Simulation summary

| crystal | symmetry | case | experiment | functional | result |
|---|---|---|---|---|---|
| YZnPO | R3̄m, #166 | - | a = 3.883 Å | HSE06 | a 3.883 Å; lattice parameter c 30.30 Å; mass per unit volume 5.070 g cm⁻³; average nearest-neighbor distance ⟨dNN⟩ 2.302 Å; minimum distance from P to its nearest neighbors 2.368 Å; longest P–neighbour distance in the first coordination sphere 2.565 Å |
| SrZnCdF₆ | P312, #149 | -1% equibiaxial strain in (0001) | - | r2SCAN | a 5.506 Å; lattice parameter c 5.241 Å; mass per unit volume 4.578 g cm⁻³; average nearest-neighbor distance ⟨dNN⟩ 2.099 Å; minimum distance from F to its nearest neighbors 2.034 Å; longest F–neighbour distance in the first coordination sphere 2.439 Å |
| Ir₂CdAl | Cmmm, #65 | - | - | r2SCAN | a 4.262 Å; b lattice parameter 4.266 Å; lattice parameter c 6.586 Å; mass per unit volume 14.53 g cm⁻³; average nearest-neighbor distance ⟨dNN⟩ 2.634 Å; average distance between Al and its 8 nearest neighbours 2.571 Å |
| Sn2GeSe3 | Cm | - | - | PBEsol | a 7.116 Å; b lattice parameter 4.106 Å; lattice parameter c 10.13 Å; mass per unit volume 6.138 g cm⁻³; average nearest-neighbor distance ⟨dNN⟩ 2.841 Å; average distance between Se and its 6 nearest neighbours 2.913 Å |
| MgRuO₄ | Pnc2, #30 | +1.6% equibiaxial strain in (001) | - | r2SCAN | a 5.110 Å; b lattice parameter 4.567 Å; lattice parameter c 5.476 Å; mass per unit volume 4.921 g cm⁻³; average nearest-neighbor distance ⟨dNN⟩ 1.890 Å; minimum distance from Mg to its nearest neighbors 2.025 Å |
| RbKAgP | P2₁/m, #11 | - | - | HSE06 | a 6.316 Å; b lattice parameter 6.091 Å; lattice parameter c 6.514 Å; mass per unit volume 3.610 g cm⁻³; average nearest-neighbor distance ⟨dNN⟩ 2.932 Å; interaxial angle β in the conventional cell 104.8 degrees |
| Ca2AuSb | I4/mmm | - | - | HSE06 | a 5.328 Å; lattice parameter c 7.492 Å; mass per unit volume 6.228 g cm⁻³; average nearest-neighbor distance ⟨dNN⟩ 3.257 Å; average distance between Ca and its 8 nearest neighbours 3.257 Å |
| Li₂InGaSe₄ | I4̄, #82 | +3% uniaxial deformation along [001] | - | r2SCAN | a 5.856 Å; lattice parameter c 11.63 Å; mass per unit volume 4.281 g cm⁻³; average nearest-neighbor distance ⟨dNN⟩ 2.477 Å; minimum distance from Li to its nearest neighbors 2.538 Å; longest Li–neighbour distance in the first coordination sphere 2.564 Å |
| Li₂MgZnAs₂ | P4̄m2, #115 | - | - | HSE06 | a 4.279 Å; lattice parameter c 6.055 Å; mass per unit volume 3.795 g cm⁻³; average nearest-neighbor distance ⟨dNN⟩ 2.612 Å; average distance between Zn and its 4 nearest neighbours 2.593 Å |
| CdBe2S2Se | Imm2 | +0.8% uniaxial strain along [100] | - | r2SCAN | a 3.679 Å; b lattice parameter 11.31 Å; lattice parameter c 5.305 Å; mass per unit volume 4.117 g cm⁻³; average nearest-neighbor distance ⟨dNN⟩ 2.200 Å; minimum distance from Se to its nearest neighbors 2.241 Å |
| Al3Te2Se | C2/m | - | - | r2SCAN | a 7.018 Å; b lattice parameter 4.029 Å; lattice parameter c 4.045 Å; mass per unit volume 4.909 g cm⁻³; average nearest-neighbor distance ⟨dNN⟩ 2.801 Å; average distance between Te and its 6 nearest neighbours 2.897 Å |
| Ti₃Ta₂NbC₆ | P3̄m1, #164 | - | - | r2SCAN | a 3.116 Å; lattice parameter c 15.22 Å; mass per unit volume 8.698 g cm⁻³; average nearest-neighbor distance ⟨dNN⟩ 2.194 Å |
| Rb₂PdH₆ | Fm3̄m, #225 | pressurized to 3 GPa | - | r2SCAN | a 8.132 Å; mass per unit volume 3.501 g cm⁻³; average nearest-neighbor distance ⟨dNN⟩ 1.908 Å; ⟨dNN⟩ (Rb site, 12-fold coordination) 2.904 Å |
| TaW₂MoP₄ | Pmm2, #25 | - | - | r2SCAN | a 3.248 Å; b lattice parameter 6.443 Å; lattice parameter c 5.641 Å; mass per unit volume 10.81 g cm⁻³; average nearest-neighbor distance ⟨dNN⟩ 2.464 Å |
| wurtzite magnesium telluride | - | +0.75% equibiaxial strain in (0001) | unstrained MgTe (wurtzite, P63mc): a = 4.53, c = 7.34 Å, density = 3.85 g/cm³ | r2SCAN | a 4.607 Å; lattice parameter c 7.406 Å; mass per unit volume 3.706 g cm⁻³; average nearest-neighbor distance ⟨dNN⟩ 2.805 Å; minimum distance from Te to its nearest neighbors 2.805 Å; longest Te–neighbour distance in the first coordination sphere 2.807 Å |
| HfPtNiZn | F4̄3m, #216 | - | - | r2SCAN | a 6.222 Å; mass per unit volume 13.72 g cm⁻³; average nearest-neighbor distance ⟨dNN⟩ 2.694 Å; minimum distance from Ni to its nearest neighbors 2.694 Å; longest Ni–neighbour distance in the first coordination sphere 2.694 Å |
| Cd3Al2O6 | I4/mmm | at 6 GPa | - | HSE06 | a 3.600 Å; mass per unit volume 6.743 g cm⁻³; average nearest-neighbor distance ⟨dNN⟩ 1.921 Å |
| Sc2PAs | R-3m | - | - | r2SCAN | a 3.818 Å; lattice parameter c 18.74 Å; mass per unit volume 4.124 g cm⁻³; average nearest-neighbor distance ⟨dNN⟩ 2.688 Å |
| In₃AlAs₂Sb₂ | P3m1, #156 | +2% uniaxial deformation along [0001] | - | r2SCAN | a 4.371 Å; lattice parameter c 14.81 Å; mass per unit volume 5.184 g cm⁻³; average nearest-neighbor distance ⟨dNN⟩ 2.661 Å; minimum distance from Sb to its nearest neighbors 2.771 Å; longest Sb–neighbour distance in the first coordination sphere 2.867 Å |
| VTe₂ (vanadium ditelluride) | P3̄m1, #164 | - | a = 3.689, c = 6.405 Å (CdI2 type) | rVV10 | a 3.753 Å; lattice parameter c 6.537 Å; mass per unit volume 6.377 g cm⁻³; average nearest-neighbor distance ⟨dNN⟩ 2.742 Å |
| ScAlN2 | R-3m | - | - | r2SCAN | a 3.032 Å; lattice parameter c 29.69 Å; mass per unit volume 4.213 g cm⁻³; average nearest-neighbor distance ⟨dNN⟩ 2.127 Å; minimum distance from Al to its nearest neighbors 2.079 Å; longest Al–neighbour distance in the first coordination sphere 2.099 Å |
| TiNiSi | P6₃mc, #186 | - | - | PBEsol | a 3.900 Å; lattice parameter c 5.951 Å; mass per unit volume 5.706 g cm⁻³; average nearest-neighbor distance ⟨dNN⟩ 2.371 Å |
| Pb3CdTe4 | Pmmm | - | - | r2SCAN | a 4.528 Å; b lattice parameter 6.476 Å; lattice parameter c 9.060 Å; mass per unit volume 7.779 g cm⁻³; average nearest-neighbor distance ⟨dNN⟩ 3.159 Å; minimum distance from Cd to its nearest neighbors 3.088 Å |
| SrCaAuSb | F4̄3m, #216 | - | - | r2SCAN | a 7.703 Å; mass per unit volume 6.488 g cm⁻³; average nearest-neighbor distance ⟨dNN⟩ 3.335 Å |